First-principles data

According to TM, a neutral Ga vacancy (next to 1 N) in Ga2AlN2P (P3m1) (24-atom cell, from the pure elements) has a defect formation energy of 0.77 eV.

At the r2SCAN level, the (001) surface of PtO2 (Pa-3) (9.8 Å film) shows a calculated band gap of 0.16 eV. When PtO2 (P-3m1) is measured, the band gap is 1.3 eV (film, optical).

At the WC level, a tungsten atom occupying a vanadium lattice site in tetragonal VCuAl (P4/nmm) (1 of 8 replaced) (remark: doubtful: it includes the strain energy of another functional's geometry) shows an energy of substitution of 0.30 eV.

According to HSEsol, an arsenic atom occupying a sulfur lattice site (next to 1 Mo and 2 W) in orthorhombic SnW$_{2}$MoS$_{8}$ (Pmm2) (1 of 16 replaced) has an electronic density of states near the Fermi level (within about 0.4 eV) of 0.220 states/eV per atom.

At the HSE03+SOC level, the (0001) hexagonal close-packed elemental tin surface (10.6 Å thick film) (remark: doubtful: it includes the strain energy of another functional's geometry) shows a surface energy of 0.33 J m-2. When Sn (I41/amd) is measured, the mean surface energy is 0.69 J/m².

At the rVV10 level, monoclinic ordered BiSbSe$_{1.5}$Te$_{1.5}$ (P2/m) shows an average volume per atom of 32.1 Å³/atom.

At the r2SCAN level, the (10-10) surface of ScAuIn (P-62m) (17.6 Å film) shows a surface energy of 1.41 J m-2.

According to r²SCAN+D3(BJ), orthorhombic Sc$_{6}$Ru$_{5}$Sn (Immm) has an electronic density of states near the Fermi level (within about 0.4 eV) of 0.388 states/eV per atom.

At the v2-sregTM level, trigonal TiMo$_{3}$Si$_{2}$C$_{6}$ (P3m1) shows an electronic density of states near the Fermi level (within about 0.4 eV) of 0.432 states/eV per atom.

At the PBEsol level, the (0 1 0) orthorhombic Mn$_{3}$Ru$_{2}$CoAs$_{3}$ surface (Amm2) (11.0 Å thick film) shows a surface energy of 1.90 J m-2.

At the r²SCAN+rVV10 level, MgLaNi2As2 (P-3m1) shows an electronic density of states near the Fermi level (within about 0.2 eV) of 0.481 states/eV per atom.

According to HSEsol, the (1 0 0) LuVO$_{3}$ perovskite surface (8.3 Å thick film) (remark: doubtful: this k-mesh is coarse for a metal) has an ionization energy of 4.90 eV.